Calculated properties

Co3PtGa4 intermetallic (#123); r²SCAN; formation energy from the elements -0.3 eV atom⁻¹
RaAg2GeO4 (#23); r²SCAN; formation energy from the elements -1.5 eV atom⁻¹
Al16Sb15Te (I-43m); r²SCAN; formation energy from the elements -0.2 eV atom⁻¹
ZnAl2B6 (zinc aluminum boride) (#166), without spin polarization; r²SCAN+rVV10; formation energy from the elements 0.0 eV atom⁻¹
Y2Au6Cd (Immm); r²SCAN; formation energy from the elements -0.7 eV atom⁻¹
Ra2Pt2Cu intermetallic (#71); GGA-PBEsol; formation energy from the elements -0.4 eV atom⁻¹
Ca4YN3 (calcium yttrium nitride) (#166); r²SCAN; formation energy from the elements -1.2 eV atom⁻¹
Y3Pd7Au2 (P2/m); r²SCAN+rVV10; formation energy from the elements -0.9 eV atom⁻¹
olivine-type beryllium aluminum oxide; HSE; formation energy from the elements -3.1 eV atom⁻¹ [measured: formation enthalpy = -2301 kJ/mol, or -3.407 eV/atom (298 K, Kubaschewski's thermochemical tables)]
SrPbLa2Ga2O8 (P21); r²SCAN; formation energy from the elements -2.7 eV atom⁻¹
palladium monohydride (#55); r²SCAN; formation energy from the elements -0.1 eV atom⁻¹
bismuth monophosphide (#160); r²SCAN+rVV10; formation energy from the elements 0.1 eV atom⁻¹
NaLiZn4In2Te8 (#81); HSE; formation energy from the elements -0.7 eV atom⁻¹
Sc4MgB4ON2 (#164); r²SCAN; formation energy from the elements -1.6 eV atom⁻¹
TiPdSb (F-43m); r²SCAN; formation energy from the elements -0.6 eV atom⁻¹
CdAl4P4S (I-4); r²SCAN; formation energy from the elements -0.7 eV atom⁻¹
AuSi2Sb3 (Cc); r²SCAN; formation energy from the elements 0.1 eV atom⁻¹
LiMgScWN4 (#7); r²SCAN; formation energy from the elements -1.2 eV atom⁻¹
ZrO2 (P42/nmc); r²SCAN; formation energy from the elements -3.7 eV atom⁻¹ [measured: ZrO2 (phase not stated): formation enthalpy = -1100 kJ/mol (293 K)]
ScMo(BO3)2 (#148); r²SCAN+U; formation energy from the elements -2.9 eV atom⁻¹
Ni3Ge (nickel germanide) (#59); r²SCAN; formation energy from the elements -0.2 eV atom⁻¹ [measured: Ni3Ge (Pm-3m): formation enthalpy = -117 kJ/mol, or -0.303 eV/atom]
Cr3GeB4 (P-6m2); r²SCAN; formation energy from the elements -0.3 eV atom⁻¹
HfNH (#166); r²SCAN+rVV10; formation energy from the elements -1.3 eV atom⁻¹
Rb2Ge4O9 (#176); r²SCAN0; formation energy from the elements -1.9 eV atom⁻¹